{"compound": "Cr2Sn3Si", "space_group": "C2", "method": "TASK", "remark": "not the ground state", "D(E) averaged from about 0.4 eV below to about 0.4 eV above E_F [states/eV per atom]": 0.489, "spin polarization near the Fermi level [%]": 15.56, "maximum local spin moment [μB]": 3.610}
{"compound": "Heusler NbCo2Al", "space_group": "Fm-3m", "method": "optPBE-vdW", "D(E) averaged from about 0.4 eV below to about 0.4 eV above E_F [states/eV per atom]": 0.493, "maximum local spin moment [μB]": 1.002, "lab value": "ordered moment 0.67 μB (for Co)"}
{"compound": "Ta4WMo3", "space_group": "Pmmm", "system": "neutral V_Ta center (next to 4 Mo and 4 W), supercell of 32 atoms", "method": "HSE03", "D(E) averaged from about 0.4 eV below to about 0.4 eV above E_F [states/eV per atom]": 0.707}
{"compound": "Hf2TaS2Se4", "space_group": "P3m1", "system": "neutral S vacancy (next to 3 Ta), 36-atom cell", "method": "mBEEF", "D(E) averaged from about 0.4 eV below to about 0.4 eV above E_F [states/eV per atom]": 0.221}
{"compound": "MgYAl4", "space_group": "P-3m1", "system": "Sn substituting for Mg, 1 in 6", "method": "r2SCAN+SOC", "D(E) averaged from about 0.4 eV below to about 0.4 eV above E_F [states/eV per atom]": 0.424}
{"compound": "AuAl", "space_group": "Pnma", "system": "Ag_Au center, doped with 25% silver", "method": "HSE06", "remark": "doubtful: the cells may differ in a second way, such as a distortion that only some of them made, so their differences needn't come from the stated change", "D(E) averaged from about 0.4 eV below to about 0.4 eV above E_F [states/eV per atom]": 0.184}
{"compound": "Mn2CoGa", "space_group": "F-43m", "system": "Cr_Ga center, 1 out of 8", "method": "PBEsol", "remark": "doubtful", "D(E) averaged from about 0.4 eV below to about 0.4 eV above E_F [states/eV per atom]": 0.627, "spin polarization near the Fermi level [%]": 54.66, "net magnetic moment of the simulation cell (spin only) [μB]": 19, "maximum local spin moment [μB]": 2.962}
{"compound": "Sb3Se4", "system": "two-dimensional crystal", "method": "OFR2", "remark": "doubtful", "D(E) averaged from about 0.4 eV below to about 0.4 eV above E_F [states/eV per atom]": 0.387}
{"compound": "TiPd7", "space_group": "C2/m", "system": "Au_Pd center (next to 12 Pd), 1 out of 28", "method": "r2SCAN", "D(E) averaged from about 0.4 eV below to about 0.4 eV above E_F [states/eV per atom]": 0.770}
{"compound": "dititanium carbide (Ti2C)", "space_group": "Fd-3m", "system": "Y_Ti center, doped with 12.5% yttrium", "method": "PBEsol", "D(E) averaged from about 0.4 eV below to about 0.4 eV above E_F [states/eV per atom]": 0.632}
{"compound": "Zr4AuGa", "space_group": "P4/mcc", "system": "neutral Zr_Au center, supercell of 24 atoms", "method": "LDA", "D(E) averaged from about 0.4 eV below to about 0.4 eV above E_F [states/eV per atom]": 1.197}
{"compound": "Sr2PdNi3As4", "space_group": "P-4m2", "system": "Sb_As center (site 3 of 3), doped with 5% antimony", "method": "HSE06", "D(E) averaged from about 0.4 eV below to about 0.4 eV above E_F [states/eV per atom]": 0.398}
{"compound": "CoAl6Si2", "space_group": "P31m", "system": "neutral Al-on-Si antisite, 27-atom cell", "method": "PBEsol", "D(E) averaged from about 0.4 eV below to about 0.4 eV above E_F [states/eV per atom]": 0.270}
{"compound": "VZn2Ga", "space_group": "P4/mmm", "system": "neutral V vacancy, 32-atom cell", "method": "PBEsol", "D(E) averaged from about 0.4 eV below to about 0.4 eV above E_F [states/eV per atom]": 0.370}
{"compound": "CaAu10Ag2", "space_group": "P-1", "system": "neutral Ag_i center, supercell of 26 atoms", "method": "HSE06", "D(E) averaged from about 0.4 eV below to about 0.4 eV above E_F [states/eV per atom]": 0.231}
{"compound": "MoSi7C8", "space_group": "I-4m2", "system": "Sb substituting for Si (site 1 of 2), 1 in 14", "method": "LDA", "D(E) averaged from about 0.4 eV below to about 0.4 eV above E_F [states/eV per atom]": 0.282, "net magnetic moment of the simulation cell (spin only) [μB]": 0.000, "maximum local spin moment [μB]": 0.000}